{"compound": "Nb4Co3Ni", "space_group": "Amm2", "method": "DFT-PBEsol", "density [g/cm³]": 9.132, "mean distance to the nearest neighbour [Å]": 2.539, "lattice constant a [Å]": 4.202, "lattice constant b [Å]": 2.811, "lattice constant c [Å]": 18.69, "mean distance from the Nb site to its first shell of neighbours [Å]": 2.694}
{"compound": "V2TiSi2C5", "space_group": "P3m1", "method": "PET-OMat-S (machine-learned potential)", "formation energy [eV per atom]": 0.01}
{"compound": "TiW5Al2", "space_group": "P-4m2", "method": "SevenNet-l3i5 (machine-learned potential)", "volume [Å³ per atom]": 15.7}
{"compound": "C2CdN2Se2", "space_group": "C2/m", "system": "at 0.5 GPa", "method": "rVV10", "volume [Å³ per atom]": 20.0}
{"compound": "SrAuTeF", "space_group": "P4/nmm", "method": "mBEEF", "volume [Å³ per atom]": 22.4}
{"compound": "hexagonal La2O2S", "space_group": "P-3m1", "system": "-3% uniaxial strain along [1-100]", "method": "DFT-r2SCAN", "volume [Å³ per atom]": 19.6, "lab value": "unstrained La2O2S (P-3m1): volume = 19.70 Å³/atom (diffraction)"}
{"compound": "Sr2AuO2I", "space_group": "R-3m", "method": "GW (G0W0@r²SCAN)", "computed band gap [eV]": 3.86}
{"compound": "RbCl2", "space_group": "I4/mmm", "system": "-1.5% isotropic strain within the (110) plane", "method": "PET-MAD-S 1.6 (machine-learned potential)", "volume [Å³ per atom]": 34.2}
{"compound": "CuMoFe2Pt4", "space_group": "P4/mmm", "system": "+1.5% (001) biaxial strain, out-of-plane dimension fixed", "method": "TM", "magnetic moment [μB per atom]": 0.88}
{"compound": "Ag2CuSbS4", "space_group": "I-42m", "method": "LAK", "remark": "doubtful: it includes the strain energy of another functional's geometry", "formation energy [eV per atom]": -0.31}
{"compound": "EuNiGe3", "space_group": "I4mm", "method": "DFT-PBEsol", "formation energy [eV per atom]": -0.62}
{"compound": "Mg7S2Te5", "space_group": "R3m", "method": "MACE-MPA-0 (machine-learned potential)", "volume [Å³ per atom]": 31.0}
{"compound": "Al4GaP5", "space_group": "I-4", "method": "PBEsol+D3", "computed band gap [eV]": 1.43}
{"compound": "Mg2Co2Ga3", "space_group": "C2/m", "method": "DFT-r2SCAN", "mean distance from the Co site to its 10 nearest neighbours [Å]": 2.579}
{"compound": "Sr2BaBN3", "space_group": "P4/mmm", "method": "DFT-r2SCAN", "formation energy [eV per atom]": -1.05}
{"compound": "SrTiNiAs2", "space_group": "I-4m2", "method": "DFT-PBEsol", "volume [Å³ per atom]": 19.6}
{"compound": "Pb3MoO6", "space_group": "C2/m", "system": "-3% isotropic strain within the (001) plane", "method": "DFT-r2SCAN", "computed smallest direct gap [eV]": 1.256}
{"compound": "SmOH", "space_group": "R-3m", "method": "DFT-PBEsol", "computed band gap [eV]": 0.00}
{"compound": "beta-Ga2Se3", "space_group": "Cc", "system": "+2% strain along the [001] axis, no transverse cell relaxation", "method": "DFT-PBEsol", "hole mass (harmonic mean over directions) [m_e]": 0.295, "energy relative to the unstrained cell [meV/atom]": 2.167, "uniaxial stress, positive in tension [GPa]": 1.602}
{"compound": "CrTa4NbB6", "space_group": "P2/m", "method": "optB86b-vdW", "remark": "doubtful: it includes the strain energy of another functional's geometry", "formation energy [eV per atom]": -0.51}
{"compound": "CoNi3Ge2Si2", "space_group": "Amm2", "method": "DFT-PBEsol", "density of states within about 0.2 eV of the Fermi level [states/eV per atom]": 0.213}
{"compound": "Al4P3As", "space_group": "R3m", "system": "same cell size and shape as Ga4P3As", "method": "DFT-HSE06", "computed band gap [eV]": 1.99}
{"compound": "HfNb2MoC4", "space_group": "C2/m", "system": "-0.75% strain applied along the [001] axis", "method": "DFT-r2SCAN", "longest distance from Nb to its first shell of neighbours [Å]": 2.264, "mean transverse strain [%]": 0.196}
{"compound": "C8H6Se2", "space_group": "P21/c", "method": "optB88-vdW", "computed smallest direct gap [eV]": 2.488}